{"formula": "ordered Zr0.5Ti2.5S4", "sg": "Cmmm, No. 65", "xc": "PBEsol", "cell volume per atom [A^3/atom]": 16.5}
{"formula": "Ga2MgS4", "sg": "R3m, No. 160", "xc": "PBEsol", "cell volume per atom [A^3/atom]": 19.2, "experiment": "Ga2MgS4 (C2/c): volume 20.81 Å³/atom (diffraction)"}
{"formula": "Cr3Mo3Si2", "sg": "R-3", "case": "at 5 GPa", "xc": "SevenNet-0 (machine-learned potential)", "cell volume per atom [A^3/atom]": 13.1}
{"formula": "Hf2O8TiV", "sg": "Pmm2, No. 25", "case": "[010] axis strained uniaxially by +1.6%", "xc": "PBEsol", "cell volume per atom [A^3/atom]": 12.4}
{"formula": "Al2Ti2W", "sg": "P4/mbm, No. 127", "xc": "PET-MAD-S 1.6 (machine-learned potential)", "cell volume per atom [A^3/atom]": 15.7}
{"formula": "AlO3Ti", "sg": "R-3, No. 148", "xc": "PBEsol", "cell volume per atom [A^3/atom]": 9.6}
{"formula": "AgF2H", "sg": "P63/mmc, No. 194", "case": "+2.4% (0001) biaxial strain", "xc": "HSE06", "cell volume per atom [A^3/atom]": 15.0}
{"formula": "C4Si3W", "sg": "R3m, No. 160", "xc": "GFN1-xTB (tight binding)", "cell volume per atom [A^3/atom]": 11.9}
{"formula": "CoFeNi4Pt4", "sg": "P4mm, No. 99", "xc": "HSE06", "cell volume per atom [A^3/atom]": 13.3}
{"formula": "BaBi2Co", "sg": "Cmcm, No. 63", "case": "ferromagnetic configuration", "xc": "PBEsol", "cell volume per atom [A^3/atom]": 27.5}
{"formula": "CuNi2Sb", "sg": "P4/mmm, No. 123", "xc": "PBEsol", "cell volume per atom [A^3/atom]": 12.9}
{"formula": "2H-BaNiO3", "sg": "P63/mmc, No. 194", "case": "+1% (11-20) biaxial strain", "xc": "HSE06", "cell volume per atom [A^3/atom]": 13.4, "experiment": "unstrained BaNiO3 (P63/mmc): volume 13.20 Å³/atom (diffraction)"}
{"formula": "chalcopyrite AgGaTe2", "case": "[110] axis strained uniaxially by +0.5%", "xc": "r²SCAN", "cell volume per atom [A^3/atom]": 30.7, "experiment": "unstrained AgGaTe2 (I-42d): volume 29.51 Å³/atom (diffraction)"}
{"formula": "Sr2Ta2O7", "sg": "Cmc21", "case": "-1.5% uniaxial strain along [010]", "xc": "SevenNet-l3i5 (machine-learned potential)", "cell volume per atom [A^3/atom]": 14.3, "experiment": "unstrained Sr2Ta2O7 (Cmc21): volume 13.84 Å³/atom (diffraction)"}
{"formula": "P4SeO7", "sg": "P-1", "case": "at 8 GPa", "xc": "r2SCAN+D3(BJ)", "cell volume per atom [A^3/atom]": 12.2}
{"formula": "CaCu", "sg": "Pm-3m, No. 221", "xc": "PET-OMAD-S (machine-learned potential)", "cell volume per atom [A^3/atom]": 21.4}
{"formula": "ClF6Li", "sg": "R-3, No. 148", "xc": "PBEsol+D3", "remark": "doubtful: it relaxed to a cell whose proportions differ from the given one's by over 8%", "cell volume per atom [A^3/atom]": 12.8}
{"formula": "HfWSnS6", "sg": "Cm", "xc": "rev-vdW-DF2", "cell volume per atom [A^3/atom]": 21.4}
{"formula": "η-AuSn4", "sg": "Ccce", "case": "+1% biaxial strain in the (001) plane", "xc": "PET-MAD-S 1.6 (machine-learned potential)", "cell volume per atom [A^3/atom]": 25.8, "experiment": "unstrained AuSn4 (Aea2): volume 24.84 Å³/atom (diffraction)"}
{"formula": "GePbSi", "sg": "P-3m1, No. 164", "case": "-2.4% (0001) biaxial strain", "xc": "HSE06", "cell volume per atom [A^3/atom]": 26.1}
{"formula": "GeSe", "sg": "P63/mmc, No. 194", "xc": "LDA", "cell volume per atom [A^3/atom]": 21.3, "experiment": "GeSe (Pnma): volume 22.57 Å³/atom (diffraction)"}
{"formula": "Ba2O4Ta", "sg": "I4/mmm, No. 139", "case": "[001] axis strained uniaxially by -0.8%", "xc": "HSE06", "cell volume per atom [A^3/atom]": 15.8}
{"formula": "C3H3N7O3", "sg": "P-1, No. 2", "xc": "rVV10", "cell volume per atom [A^3/atom]": 10.7, "experiment": "volume 10.86 Å³/atom (150 K, diffraction)"}
{"formula": "Ba2LaNbO6", "sg": "C2/m, No. 12", "xc": "PET-MAD-S 1.6 (machine-learned potential)", "cell volume per atom [A^3/atom]": 16.2, "experiment": "volume 16.10 Å³/atom (diffraction)"}